## YInO3 in Pnma, -0.8% biaxial strain in the (010) plane
DFT (r2SCAN) results
remark: without LO-TO splitting
highest zone-center phonon: 645 cm-1
observed: unstrained YInO3 (P63cm): highest zone-centre phonon = 611 cm⁻¹ (powder, 295 K, Raman)

## NaLi2AgI4 in I-42m, uniaxially strained by -4.5% along [110]
DFT (PBEsol) results
energy relative to the unstrained cell: 2.091 meV/atom
uniaxial stress, positive in tension: -0.438 GPa

## ordered Cd0.75Hg0.25Te in R3m
HSE12 results
theoretical band gap: 1.19 eV
observed: Cd0.75Hg0.25Te (alloy, F-43m): optical gap = 1.03 eV (film, electrodeposited, annealed at 300 C, optical absorption)

## Ga2Se5 in C2/m
r²SCAN+D3(BJ) results
mean distance from Se to its nearest neighbour: 2.450 Å

## Sr2Mn2OTe2F2 in I4/mmm, uniaxially strained by -1.5% along [110]
sX-LDA results
magnetic moment: 0.00 μB/atom

## AlB2 in P6/mmm, uniaxially strained by -1% along [0001]
DFT (LDA) results
volume: 8.2 Å³/atom

## BaAg2SiS4 in I222
DFT (PBEsol) results
hole mass (harmonic mean over directions): 0.403 m_e
shear modulus (Hill average): 18.82 GPa
Young's modulus (Hill average): 50.11 GPa
Poisson's ratio (Hill average): 0.332
longitudinal speed of sound in a polycrystal: 3.958 km/s

## Ti2Pt2NiCuAl2 in P-4m2, at 5 GPa
PET-OMat-S (machine-learned potential) results
lowest optical phonon at the zone centre (negative if imaginary): -28.63 cm⁻¹

## LiScAuAl in F-43m
DFT (LDA) results
bulk modulus: 108 GPa

## ordered Sn0.1Si0.9 in R3m, constrained to the GeSi9 lattice
DFT (r2SCAN) results
mean distance to the nearest neighbour: 2.333 Å
mean distance from the Sn site to its 4 nearest neighbours: 2.483 Å

## Mn3Co4Zn in R-3m
MACE-MPA-0 (machine-learned potential) results
remark: without LO-TO splitting
highest zone-center phonon: 251 cm-1

## SrBi2ZrO6 in R3
TM results
formation energy: -2.30 eV/atom

## ordered Cd0.5Zn0.5S0.25Se0.75 in Amm2
AK13 results
electron effective mass: 0.22 m_e

## TlCu3O2 in P2, at 20 GPa
r²SCAN+rVV10+SOC results
volume: 11.6 Å³/atom

## LaLuScMg3 in I4/mmm
DFT (PBEsol) results
lowest optical phonon at the zone centre (negative if imaginary): 53.40 cm⁻¹

## ordered In0.75Al0.25As0.75Sb0.25 in R3m
DFT (PBEsol) results
remark: without LO-TO splitting
highest zone-center phonon: 309 cm-1

## BaAlGaB2O7 in R3, +2.4% uniaxial strain along [11-20]
r²SCAN+D4 results
energy relative to the unstrained cell: 2.583 meV/atom
uniaxial stress, positive in tension: 2.825 GPa

## K3NbSe4 in I-43m
DFT (PBEsol) results
static dielectric constant: 9.7

## Zr5VC6 in P-3m1, constrained to the Ta5VC6 lattice
rVV10 results
density of states within about 0.4 eV of the Fermi level: 0.256 states/eV per atom

## YZr4O9 in P1, at 5 GPa
DFT (PBEsol) results
remark: without LO-TO splitting
highest zone-center phonon: 671 cm-1

## InPbTe in C2/m
r²SCAN+rVV10 results
lattice constant a: 7.846 Å
lattice constant b: 4.502 Å
lattice constant c: 13.03 Å
density: 6.626 g/cm³
mean distance to the nearest neighbour: 2.878 Å
mean distance from Pb to its 4 nearest neighbours: 2.886 Å

## HfPb2SiO8 in I-4m2
DFT (r2SCAN) results
theoretical band gap: 1.41 eV

## Ba2Cu3Ga in Pmm2
DFT (r2SCAN) results
density of states within about 0.2 eV of the Fermi level: 0.636 states/eV per atom

## Hf2Mn3Fe in R-3m, uniaxially strained by +1% along [0001]
optB86b-vdW results
magnetic moment: 0.52 μB/atom

## ordered In0.2Ga0.8As in R3m
DFT (PBEsol) results
bulk modulus: 65 GPa

## ordered GaAs0.2Sb0.8 in Cm
HISS+SOC results
volume: 27.1 Å³/atom

## Rb4HgP2 in R-3m
DFT (r2SCAN) results
remark: without LO-TO splitting
highest zone-center phonon: 324 cm-1

## MgMo2Pt3 in P4/mmm
SevenNet-l3i5 (machine-learned potential) results
lowest optical phonon at the zone centre (negative if imaginary): 56.57 cm⁻¹

## Y2Sc3N5 in C2/m
PET-MAD-S 1.6 (machine-learned potential) results
lowest optical phonon at the zone centre (negative if imaginary): 158.9 cm⁻¹

## LiBaSb in P-6m2
PET-MAD-S 1.6 (machine-learned potential) results
formation energy: -1.10 eV/atom

## Sr6S5Se in C2/m, +2.25% isotropic strain within the (001) plane
DFT (PBEsol) results
remark: without LO-TO splitting
highest zone-center phonon: 227 cm-1

## full-Heusler Ba2AuSb, +4.5% isotropic strain within the (001) plane
DFT (r2SCAN) results
volume: 37.8 Å³/atom